cubic perovskite CaMoO3 (Pm-3m)
functional: GGA-PBEsol
remark: without LO-TO splitting
ω_max(Γ): 712 cm^-1

RuCoNi2Al4 (Pmmm)
functional: PET-OMat-S (machine-learned potential)
remark: without LO-TO splitting
ω_max(Γ): 422 cm^-1

CrN2Zr (P-3m1)
functional: GGA-PBEsol
remark: not the ground state; without LO-TO splitting
ω_max(Γ): 569 cm^-1

Ga2SeTe (R3m), biaxially strained by -0.75% in the (0001) plane
functional: PBE+D3(BJ)
remark: without LO-TO splitting
ω_max(Γ): 291 cm^-1

t-O2Zr, pressure: 3 GPa
functional: GGA-PBEsol
remark: without LO-TO splitting
ω_max(Γ): 655 cm^-1
measured: O2Zr (tetragonal, P42/nmc) at ambient pressure: highest zone-centre phonon = 648 cm⁻¹ (powder, Raman spectroscopy)

C3Hf3N8 (Imm2)
functional: GGA-PBE
remark: without LO-TO splitting
ω_max(Γ): 1274 cm^-1

BaCaO6Sn2 (P4/mmm)
functional: rigid-ion Morse (force field)
remark: without LO-TO splitting
ω_max(Γ): 790 cm^-1

SeTeZr (P63mc)
functional: rev-vdW-DF2
remark: without LO-TO splitting
ω_max(Γ): 239 cm^-1

CdHg3Te4 (P-4m2)
functional: r2SCAN+D4
remark: without LO-TO splitting
ω_max(Γ): 146 cm^-1

CuNbO3 (R3c)
functional: GGA-PBE
remark: without LO-TO splitting
ω_max(Γ): 774 cm^-1

hexagonal-diamond Ge (P63/mmc), +2.4% biaxial strain in the (0001) plane
functional: GGA-PBE
remark: without LO-TO splitting
ω_max(Γ): 272 cm^-1
measured: unstrained Ge (4-layer polytype, P63/mmc): highest zone-centre phonon = 299 cm⁻¹ (powder, Raman)

RuNi (P4/mmm), -1.5% uniaxial strain along [100]
functional: DFT-LDA
remark: without LO-TO splitting
ω_max(Γ): 249 cm^-1

AlGaN2 (Pmc21), -1% axial strain in the [010] direction
functional: GGA-PBEsol
remark: without LO-TO splitting
ω_max(Γ): 717 cm^-1

Mo3S8W (Cm), +1% axial strain in the [001] direction
functional: PBE+D3(BJ)
remark: without LO-TO splitting
ω_max(Γ): 466 cm^-1

GeSi6Sn3 (R3m)
functional: PET-MAD-S 1.6 (machine-learned potential)
remark: without LO-TO splitting
ω_max(Γ): 465 cm^-1

Cd5ZnS5Se (P2)
functional: Stillinger-Weber (force field)
remark: without LO-TO splitting
ω_max(Γ): 416 cm^-1

ClIIn2 (Amm2)
functional: DFT-LDA
remark: without LO-TO splitting
ω_max(Γ): 128 cm^-1

CCdSSi (P3m1), -1.5% axial strain in the [0001] direction
functional: SevenNet-0 (machine-learned potential)
remark: without LO-TO splitting
ω_max(Γ): 674 cm^-1

GeO4Zr (Pmn21)
functional: rigid-ion Morse (force field)
remark: without LO-TO splitting
ω_max(Γ): 958 cm^-1
measured: GeO4Zr (I41/a): highest zone-centre phonon = 802 cm⁻¹ (powder, Raman spectroscopy)

rock-salt VC (Fm-3m)
functional: optB86b-vdW
remark: without LO-TO splitting
ω_max(Γ): 556 cm^-1

GeMgO4Zn2 (P3m1), in the unit cell of MgCdZn2O4
functional: GGA-PBE
remark: without LO-TO splitting
ω_max(Γ): 524 cm^-1

HfS8SnZr2 (I-4)
functional: MACE-MPA-0 (machine-learned potential)
remark: without LO-TO splitting
ω_max(Γ): 342 cm^-1

N2TaW (Pmm2), +1% (010) biaxial strain, out-of-plane dimension fixed
functional: MACE-MPA-0 (machine-learned potential)
remark: without LO-TO splitting
ω_max(Γ): 491 cm^-1

C3Hf2Zr (I4/mmm)
functional: GGA-PBEsol
remark: without LO-TO splitting
ω_max(Γ): 614 cm^-1